Calculated properties

| Compound | Space group | Case | Method | Remark | Result | lab value |
|---|---|---|---|---|---|---|
| In₂ZnTe₄ | I4̄ | - | PET-OMat-S (machine-learned potential) | - | average lattice thermal conductivity at 300 K 2.752 W m⁻¹ K⁻¹; κph(300 K) perpendicular to the c axis 2.649 W m⁻¹ K⁻¹; lattice thermal conductivity κL along c at 300 K 2.959 W m⁻¹ K⁻¹; lattice thermal conductivity (κxx + κyy + κzz)/3 at 300 K with one isotope per element 2.782 W m⁻¹ K⁻¹ | thermal conductivity 2.1 W/(m K) (300 K) |
| Bi2Se3 | R-3c | - | PET-OMat-S+D3(BJ) (machine-learned potential) | - | average lattice thermal conductivity at 300 K 0.905 W m⁻¹ K⁻¹; κph(300 K) perpendicular to the c axis 0.891 W m⁻¹ K⁻¹; lattice thermal conductivity κL along c at 300 K 0.934 W m⁻¹ K⁻¹; lattice thermal conductivity (κxx + κyy + κzz)/3 at 300 K with one isotope per element 0.908 W m⁻¹ K⁻¹ | Bi2Se3 (R-3m): thermal conductivity 1.8 W/(m K) (300 K, less the electrons' part), thermal conductivity 1.63 W/(m K) (roughly, in the basal plane, the lattice's part, at room temperature, on a bulk sample), thermal conductivity 0.024 W/(cm K) (298 K, lattice part) |
| zincblende CdO | - | 6 GPa | PBEsol | - | average lattice thermal conductivity at 300 K 4.694 W m⁻¹ K⁻¹; lattice thermal conductivity (κxx + κyy + κzz)/3 at 300 K with one isotope per element 4.772 W m⁻¹ K⁻¹ | - |
| Mg₂SrAs₂ | P3̄m1 | - | r2SCAN | - | average lattice thermal conductivity at 300 K 8.463 W m⁻¹ K⁻¹; κph(300 K) perpendicular to the c axis 8.702 W m⁻¹ K⁻¹; lattice thermal conductivity κL along c at 300 K 7.984 W m⁻¹ K⁻¹; lattice thermal conductivity (κxx + κyy + κzz)/3 at 300 K with one isotope per element 8.574 W m⁻¹ K⁻¹ | - |
| AlSc₃Mg₂O₈ | R3̄m | - | r2SCAN | - | average lattice thermal conductivity at 300 K 19.98 W m⁻¹ K⁻¹; κph(300 K) perpendicular to the c axis 20.38 W m⁻¹ K⁻¹; lattice thermal conductivity κL along c at 300 K 19.17 W m⁻¹ K⁻¹; lattice thermal conductivity (κxx + κyy + κzz)/3 at 300 K with one isotope per element 20.09 W m⁻¹ K⁻¹ | - |
| BeS | P4₂/mnm | biaxially strained by +3% in the (001) plane | PET-MAD-S 1.6 (machine-learned potential) | - | average lattice thermal conductivity at 300 K 56.35 W m⁻¹ K⁻¹; κph(300 K) perpendicular to the c axis 43.71 W m⁻¹ K⁻¹; lattice thermal conductivity κL along c at 300 K 81.62 W m⁻¹ K⁻¹; lattice thermal conductivity (κxx + κyy + κzz)/3 at 300 K with one isotope per element 58.59 W m⁻¹ K⁻¹ | - |
| ZnCdSe₂ | Pmc2₁ | - | PET-OMat-S (machine-learned potential) | - | average lattice thermal conductivity at 300 K 5.367 W m⁻¹ K⁻¹; lattice thermal conductivity (κxx + κyy + κzz)/3 at 300 K with one isotope per element 5.464 W m⁻¹ K⁻¹ | - |
| Al₂ZnTe₄ | P4̄2m | - | PET-MAD-S 1.6 (machine-learned potential) | - | average lattice thermal conductivity at 300 K 8.168 W m⁻¹ K⁻¹; κph(300 K) perpendicular to the c axis 8.847 W m⁻¹ K⁻¹; lattice thermal conductivity κL along c at 300 K 6.810 W m⁻¹ K⁻¹; lattice thermal conductivity (κxx + κyy + κzz)/3 at 300 K with one isotope per element 8.513 W m⁻¹ K⁻¹ | - |
| β-cristobalite SiO₂ | I4̄2d | ε_[110] = +1%, uniaxial | PET-MAD-S 1.6+D3(BJ) (machine-learned potential) | - | average lattice thermal conductivity at 300 K 12.85 W m⁻¹ K⁻¹; κph(300 K) perpendicular to the c axis 13.55 W m⁻¹ K⁻¹; lattice thermal conductivity κL along c at 300 K 11.44 W m⁻¹ K⁻¹; lattice thermal conductivity (κxx + κyy + κzz)/3 at 300 K with one isotope per element 12.87 W m⁻¹ K⁻¹ | unstrained SiO2 (amorphous, vitreous silica): thermal conductivity 1.4 W/(m K) (298 K); unstrained SiO2 (quartz, P3121): thermal conductivity 0.0621 W/(cm K) (single crystal, in the basal plane, 300 K, recommended values, high purity), thermal conductivity 12 W/(m K) (along c, 323 K) |
| PbHfGe₂O₈ | Pmmm | - | PBEsol | doubtful: two programs disagree under PBEsol | average lattice thermal conductivity at 300 K 10.91 W m⁻¹ K⁻¹; lattice thermal conductivity (κxx + κyy + κzz)/3 at 300 K with one isotope per element 10.97 W m⁻¹ K⁻¹ | - |
| cubic CdS | F4̄3m | ε_[001] = +1%, uniaxial | PET-OMAD-S (machine-learned potential) | - | average lattice thermal conductivity at 300 K 16.92 W m⁻¹ K⁻¹; κph(300 K) perpendicular to the c axis 16.65 W m⁻¹ K⁻¹; lattice thermal conductivity κL along c at 300 K 17.45 W m⁻¹ K⁻¹; lattice thermal conductivity (κxx + κyy + κzz)/3 at 300 K with one isotope per element 17.85 W m⁻¹ K⁻¹ | CdS (phase not stated): thermal conductivity 20 W/(m K) (along c, 300 K, impurities at least 1e16 cm-3); unstrained CdS (P63mc): thermal conductivity 0.2 W/(cm K) (300 K); unstrained CdS (greenockite, P63mc): thermal conductivity 14 W/(m K) (in the basal plane) |
| Cd2SeS | P-4m2 | - | PET-OMAD-S+D3(BJ) (machine-learned potential) | - | average lattice thermal conductivity at 300 K 6.084 W m⁻¹ K⁻¹; κph(300 K) perpendicular to the c axis 6.215 W m⁻¹ K⁻¹; lattice thermal conductivity κL along c at 300 K 5.823 W m⁻¹ K⁻¹; lattice thermal conductivity (κxx + κyy + κzz)/3 at 300 K with one isotope per element 6.241 W m⁻¹ K⁻¹ | - |
| IrSb3 | Im-3 | -2.4% biaxial strain in the (111) plane | PET-MAD-S 1.6 (machine-learned potential) | - | average lattice thermal conductivity at 300 K 14.87 W m⁻¹ K⁻¹; κph(300 K) perpendicular to the c axis 14.80 W m⁻¹ K⁻¹; lattice thermal conductivity κL along c at 300 K 15.02 W m⁻¹ K⁻¹; lattice thermal conductivity (κxx + κyy + κzz)/3 at 300 K with one isotope per element 14.99 W m⁻¹ K⁻¹ | unstrained IrSb3 (Im-3): thermal conductivity 16 W/(m K) (300 K); unstrained IrSb3 (skutterudite, Im-3): thermal conductivity 16 W/(m K) (approximate value), thermal conductivity 20 W/(m K) (polycrystal, 298 K, hot-pressed) |
| SnSiO4 | P-421m | - | PET-MAD-S 1.6 (machine-learned potential) | - | average lattice thermal conductivity at 300 K 15.73 W m⁻¹ K⁻¹; κph(300 K) perpendicular to the c axis 13.45 W m⁻¹ K⁻¹; lattice thermal conductivity κL along c at 300 K 20.29 W m⁻¹ K⁻¹; lattice thermal conductivity (κxx + κyy + κzz)/3 at 300 K with one isotope per element 16.27 W m⁻¹ K⁻¹ | - |
| SnGeSeTe | R3m | 0.5 GPa | PET-OMat-S (machine-learned potential) | - | average lattice thermal conductivity at 300 K 1.818 W m⁻¹ K⁻¹; κph(300 K) perpendicular to the c axis 2.034 W m⁻¹ K⁻¹; lattice thermal conductivity κL along c at 300 K 1.386 W m⁻¹ K⁻¹; lattice thermal conductivity (κxx + κyy + κzz)/3 at 300 K with one isotope per element 1.840 W m⁻¹ K⁻¹ | - |
| KNaZn2Sb2 | P-3m1 | - | r2SCAN | - | average lattice thermal conductivity at 300 K 2.042 W m⁻¹ K⁻¹; κph(300 K) perpendicular to the c axis 2.799 W m⁻¹ K⁻¹; lattice thermal conductivity κL along c at 300 K 0.528 W m⁻¹ K⁻¹; lattice thermal conductivity (κxx + κyy + κzz)/3 at 300 K with one isotope per element 2.066 W m⁻¹ K⁻¹ | - |
| wurtzite MgSe | P63mc | - | r2SCAN | - | average lattice thermal conductivity at 300 K 25.11 W m⁻¹ K⁻¹; κph(300 K) perpendicular to the c axis 23.99 W m⁻¹ K⁻¹; lattice thermal conductivity κL along c at 300 K 27.34 W m⁻¹ K⁻¹; lattice thermal conductivity (κxx + κyy + κzz)/3 at 300 K with one isotope per element 27.80 W m⁻¹ K⁻¹ | - |
| SnHfO₄ | P4̄2₁m | - | PET-OMat-S+D3(BJ) (machine-learned potential) | - | average lattice thermal conductivity at 300 K 18.04 W m⁻¹ K⁻¹; κph(300 K) perpendicular to the c axis 16.62 W m⁻¹ K⁻¹; lattice thermal conductivity κL along c at 300 K 20.88 W m⁻¹ K⁻¹; lattice thermal conductivity (κxx + κyy + κzz)/3 at 300 K with one isotope per element 18.32 W m⁻¹ K⁻¹ | - |
| In2STe2 | Imm2 | - | PET-OMAD-S (machine-learned potential) | - | average lattice thermal conductivity at 300 K 1.979 W m⁻¹ K⁻¹; lattice thermal conductivity (κxx + κyy + κzz)/3 at 300 K with one isotope per element 1.994 W m⁻¹ K⁻¹ | - |
| CdSnAs2 | P-4m2 | -1.2% biaxial strain in the (001) plane | PET-OMat-S (machine-learned potential) | - | average lattice thermal conductivity at 300 K 7.638 W m⁻¹ K⁻¹; κph(300 K) perpendicular to the c axis 7.930 W m⁻¹ K⁻¹; lattice thermal conductivity κL along c at 300 K 7.056 W m⁻¹ K⁻¹; lattice thermal conductivity (κxx + κyy + κzz)/3 at 300 K with one isotope per element 7.817 W m⁻¹ K⁻¹ | unstrained CdSnAs2 (I-42d): thermal conductivity 4 W/(m K) (298 K); unstrained CdSnAs2 (chalcopyrite, I-42d): thermal conductivity 4 W/(m K) (300 K) |
| Si₂N₂O | Cmc2₁ | biaxially strained by -4.5% in the (010) plane | PET-OMAD-S (machine-learned potential) | - | average lattice thermal conductivity at 300 K 63.83 W m⁻¹ K⁻¹; lattice thermal conductivity (κxx + κyy + κzz)/3 at 300 K with one isotope per element 64.68 W m⁻¹ K⁻¹ | - |
| Bi₂Mg₂Ca | P3̄m1 | - | PET-OMAD-S (machine-learned potential) | - | average lattice thermal conductivity at 300 K 3.567 W m⁻¹ K⁻¹; κph(300 K) perpendicular to the c axis 3.551 W m⁻¹ K⁻¹; lattice thermal conductivity κL along c at 300 K 3.597 W m⁻¹ K⁻¹; lattice thermal conductivity (κxx + κyy + κzz)/3 at 300 K with one isotope per element 3.580 W m⁻¹ K⁻¹ | thermal conductivity 2.9 W/(m K) (polycrystal, 302 K, less the electrons' part), thermal conductivity 2.91 W/(m K) (polycrystal, 295 K, less the electrons' part, measured total less Wiedemann-Franz electronic part) |
| 1T-HfSe2 | P-3m1 | -3.6% biaxial strain in the (0001) plane | PET-OMat-S+D3(BJ) (machine-learned potential) | - | average lattice thermal conductivity at 300 K 8.842 W m⁻¹ K⁻¹; κph(300 K) perpendicular to the c axis 12.02 W m⁻¹ K⁻¹; lattice thermal conductivity κL along c at 300 K 2.478 W m⁻¹ K⁻¹; lattice thermal conductivity (κxx + κyy + κzz)/3 at 300 K with one isotope per element 8.997 W m⁻¹ K⁻¹ | - |
| cubic InN | - | - | PET-OMAD-S+D3(BJ) (machine-learned potential) | - | average lattice thermal conductivity at 300 K 102.2 W m⁻¹ K⁻¹; lattice thermal conductivity (κxx + κyy + κzz)/3 at 300 K with one isotope per element 103.2 W m⁻¹ K⁻¹ | InN (P63mc): thermal conductivity 1.2 W/(cm K) |
| antifluorite Na2S | Fm-3m | - | PBEsol | - | average lattice thermal conductivity at 300 K 6.194 W m⁻¹ K⁻¹; lattice thermal conductivity (κxx + κyy + κzz)/3 at 300 K with one isotope per element 6.212 W m⁻¹ K⁻¹ | - |
| ZnMgTe₂ | Pmn2₁ | - | PET-OMat-S (machine-learned potential) | - | average lattice thermal conductivity at 300 K 8.337 W m⁻¹ K⁻¹; lattice thermal conductivity (κxx + κyy + κzz)/3 at 300 K with one isotope per element 8.572 W m⁻¹ K⁻¹ | - |
| Ge₅Si₃ | P4̄m2 | - | PET-OMat-S (machine-learned potential) | - | average lattice thermal conductivity at 300 K 32.19 W m⁻¹ K⁻¹; κph(300 K) perpendicular to the c axis 36.59 W m⁻¹ K⁻¹; lattice thermal conductivity κL along c at 300 K 23.40 W m⁻¹ K⁻¹; lattice thermal conductivity (κxx + κyy + κzz)/3 at 300 K with one isotope per element 35.39 W m⁻¹ K⁻¹ | - |
| Al₄GaP₅ | I4̄ | biaxially strained by -1.6% in the (001) plane | PET-OMAD-S+D3(BJ) (machine-learned potential) | - | average lattice thermal conductivity at 300 K 33.85 W m⁻¹ K⁻¹; κph(300 K) perpendicular to the c axis 34.22 W m⁻¹ K⁻¹; lattice thermal conductivity κL along c at 300 K 33.12 W m⁻¹ K⁻¹; lattice thermal conductivity (κxx + κyy + κzz)/3 at 300 K with one isotope per element 34.39 W m⁻¹ K⁻¹ | - |
| CuAu-I ordered GaInAs₂ | - | ε_[001] = +3%, uniaxial | r2SCAN | - | average lattice thermal conductivity at 300 K 20.53 W m⁻¹ K⁻¹; κph(300 K) perpendicular to the c axis 21.01 W m⁻¹ K⁻¹; lattice thermal conductivity κL along c at 300 K 19.57 W m⁻¹ K⁻¹; lattice thermal conductivity (κxx + κyy + κzz)/3 at 300 K with one isotope per element 20.65 W m⁻¹ K⁻¹ | unstrained In0.5Ga0.5As (alloy, F-43m): thermal conductivity 0.05 W/(cm K) (polycrystal, lattice part, minimum of the alloy series) |
| irarsite (IrAsS) | P2₁3 | - | PET-MAD-S 1.6 (machine-learned potential) | - | average lattice thermal conductivity at 300 K 34.05 W m⁻¹ K⁻¹; lattice thermal conductivity (κxx + κyy + κzz)/3 at 300 K with one isotope per element 34.36 W m⁻¹ K⁻¹ | - |
| Mg3CdTe4 | P-43m | - | PET-MAD-S 1.6 (machine-learned potential) | - | average lattice thermal conductivity at 300 K 7.208 W m⁻¹ K⁻¹; lattice thermal conductivity (κxx + κyy + κzz)/3 at 300 K with one isotope per element 7.407 W m⁻¹ K⁻¹ | - |
| ZnIn2O4 | Imma | - | PET-OMat-S (machine-learned potential) | - | average lattice thermal conductivity at 300 K 8.874 W m⁻¹ K⁻¹; lattice thermal conductivity (κxx + κyy + κzz)/3 at 300 K with one isotope per element 8.915 W m⁻¹ K⁻¹ | - |